SnGe3 (C2/m) was studied in PET-OMat-S (machine-learned potential), where its cell volume per atom equals 27.0 Å³/atom.
α-MoSi₂ (I4/mmm, #139) (uniaxial [110] strain of +0.8%) was studied in PET-OMAD-S (machine-learned potential), where its cell volume per atom equals 13.3 Å³/atom. In experiments on unstrained MoSi2 (I4/mmm), the volume is 13.42 Å³/atom (diffraction).
zinc-blende TiC was studied in DFT (PBEsol), where its cell volume per atom equals 12.9 Å³/atom. Experiment gives TiC (Fm-3m) a volume of 10.13 Å³/atom (diffraction).
Within PET-MAD-S 1.6 (machine-learned potential), 14H-SiC is found to have a cell volume per atom of 10.4 Å³/atom. When it is measured, the volume is 10.35 Å³/atom (diffraction).
Within DFT (PBEsol), AgRb₂PO₄ (P2₁/m, #11) (at 6 gigapascals) is found to have a cell volume per atom of 14.8 Å³/atom.
ordered W₀.₅Mo₀.₅SSe (Pm, #6) (biaxial ε∥ = +2%, (001) plane) was studied in r2SCAN+D3(BJ), where its cell volume per atom equals 19.9 Å³/atom.
ordered TaMoSe₀.₅Te₃.₅ (Pm, #6) was studied in rVV10, where its cell volume per atom equals 26.5 Å³/atom.
hexagonal GeSb₂Te₄ was studied in rev-vdW-DF2, where its cell volume per atom equals 30.0 Å³/atom.
Ni₂LaGe₂ (I4/mmm, #139) (uniaxial [001] strain of -0.5%) was studied in DFT-LDA, where its cell volume per atom equals 16.5 Å³/atom.
ordered Si₀.₅Sn₀.₅ (P6₃mc, #186) (initial space group P63mc, form 2) was studied in PET-MAD-S 1.6 (machine-learned potential), where its cell volume per atom equals 27.4 Å³/atom.
Within r2SCAN meta-GGA, GeZrO₃ (P4mm, #99) is found to have a cell volume per atom of 14.0 Å³/atom.
B2 FeCo (Pm3̄m, #221) was studied in rSCAN, where its cell volume per atom equals 11.3 Å³/atom. Experiment gives it a volume of 11.66 Å³/atom (diffraction).
Within DFT (PBE), WCaBa₂S₆ (I4/m, #87) (biaxial ε∥ = -2%, (001) plane) is found to have a cell volume per atom of 24.8 Å³/atom.
Within DFT (PBEsol), MgBaK₂P₂O₈ (P3̄m1, #164) is found to have a cell volume per atom of 13.1 Å³/atom.
AlB2N2As (Cm) was studied in DFT (PBEsol), where its cell volume per atom equals 15.4 Å³/atom.
Within DFT (PBEsol), Sn₂Si₄CGe₅ (P3m1, #156) is found to have a cell volume per atom of 21.6 Å³/atom.